Calculated properties

Al5BN4P2 (space group P3m1), neutral Al-on-P antisite (3-fold site), 36-atom cell / DFT-LDA / DOS within ~0.4 eV of EF: 0.126 states/eV per atom
Hf2Zr3CN4 (space group R-3m), Ta(Zr) (site 1 of 2), 11.1% Ta-doped / GGA-PBEsol / DOS within ~0.4 eV of EF: 0.302 states/eV per atom
ZrTiSi4 (space group F222), W substituting for Ti, 16.7% W / DFT-LDA / DOS within ~0.4 eV of EF: 0.334 states/eV per atom
α-GaAsO4 / MACE-MPA-0 (machine-learned potential) / cell volume per atom: 15 Å^3/atom [experiment: volume = 13.61 Å³/atom (173 K, diffraction)]
wurtzite ZnTe, Mn(Zn), substitution level 1/18 / GGA-PBEsol / net spin magnetisation per cell: 5.003 μB / maximum local spin moment: 4.116 μB
anatase TiO2 (space group I41/amd), (110) surface, 5.3 Å film / GGA-PBEsol / mean nearest-neighbour distance: 1.815 Å / extent of the slab's atomic coordinates along the surface normal: 4.369 Å / minimum interatomic distance: 1.788 Å
ScAlN2 (space group P3m1) / optB88-vdW / cell volume per atom: 13 Å^3/atom
heazlewoodite (Ni3S2), (0001) face, 7.0-Å-thick slab / GGA-PBEsol / vacuum work function: 5.3 eV
(11-20) Cd2SSe surface (space group P3m1), 4.2-Å-thick slab / GGA-PBEsol / ionization energy: 6.0 eV
TaNbAsP (space group Imm2), (100) surface, 10.1 Å film / revPBE / DOS within ~0.2 eV of EF: 0.485 states/eV per atom
GaAlN2 (space group P3m1), Ga(i)^0, 36 atoms per supercell / DFT-LDA / net spin magnetisation per cell: 1 μB / maximum local spin moment: 0.055 μB
(010) MnP-type PdSi surface (space group Pnma), 8.6-Å-thick slab / GGA-PBE (remark: doubtful: it includes the strain energy of another functional's geometry) / surface formation energy: 1.4 J m-2
Ru5GeSi4 (space group R-3m), Al(Si) (8-fold site), 8.33% Al-doped / GGA-PBE / DOS within ~0.4 eV of EF: 0.192 states/eV per atom
SnSi3O8 (space group Cmmm), V(O)^0 (next to 2 Si and 1 Sn), 24 atoms per supercell / DFT-LDA / computed maximum bandgap in the neighbourhood of the Fermi energy: 2.800 eV / computed energy separation between the highest filled and lowest empty states: 2.800 eV
InCu3O2 (space group P2) / MACE-MPA-0 (machine-learned potential) (remark: without LO-TO splitting) / top zone-centre optical mode: 620 cm⁻¹
Li2NbAsO6 (space group R3), Mo(Nb), substitution level 1/4 / GGA-PBEsol (remark: doubtful) / net spin magnetisation per cell: 0.998 μB / maximum local spin moment: 0.607 μB
Y2ScGaN4 (space group R3m), (11-20) surface, 6.6 Å film / GGA-PBEsol / electron affinity: 2.1 eV
In5GaAs2P4 (space group P1) / GGA-PBEsol / ΔEf: -0.2 eV atom⁻¹
Ge2SiN4 (space group Cc), neutral Si-on-Ge antisite (site 2 of 2), 28-atom cell, from the pure elements / r²SCAN / E_f: -2.6 eV
cubic SrZrO3 / rigid-ion Morse (force field) / polycrystalline longitudinal sound velocity: 7.771 km s⁻¹ / polycrystalline shear wave velocity: 4.390 km s⁻¹ / Debye characteristic temperature from elastic data: 597.7 K
BiSbSeTe2 (space group R3m), sheet, 3 layers / r²SCAN / effective mass of electrons: 0.10 m_0
rock-salt SiC (space group Fm-3m), (001) surface, 12.2 Å film / DFT-LDA / computed energy band gap: 0.0 eV [experiment: bulk SiC (α (hexagonal), P63mc): band gap = 2.9 eV]
Ti4CN (space group Cmmm), W(Ti) (next to 2 C and 1 N), substitution level 1/16 / GGA-PBEsol / lattice parameter along the a axis: 6.988 Å / b lattice parameter: 6.982 Å / c: 3.048 Å / average bond length at the dopant site (3 nearest neighbors): 2.080 Å / ΔV_atom/V_atom: -0.341 %
Li4Zn4SbP3 (space group P-43m) / PET-MAD-S 1.6 (machine-learned potential) / bulk modulus K: 59 GPa